Computed values

formula & space group & theory & atomic volume [Å3/atom] & expt. \\
\hline
hexagonal TlEr$_{2}$In$_{3}$O$_{9}$ & #185 & r²SCAN & 13.8 & - \\
trigonal Sn$_{2}$Sb$_{2}$Te$_{5}$ & #164 & optB86b-vdW & 32.4 & - \\
Mo2P3 & P63/mmc & r²SCAN & 15.8 & - \\
trigonal Li$_{3}$Sc(BO$_{3}$)$_{2}$ & #147 & r²SCAN & 9.5 & Li3Sc(BO3)2 (P21/c): volume = 9.69 Å³/atom (293 K, diffraction) \\
tetragonal AuTl$_{2}$ & #140 & r²SCAN & 25.6 & volume = 24.60 Å³/atom (diffraction) \\
rhombohedral Ca$_{2}$Ga$_{2}$Te & #166 & r²SCAN & 26.6 & - \\
tetragonal LiSrHF$_{2}$ & #123 & r²SCAN & 11.1 & - \\
rhombohedral Cd$_{2}$SeBr$_{2}$ & #166 & r2SCAN+rVV10 & 26.2 & - \\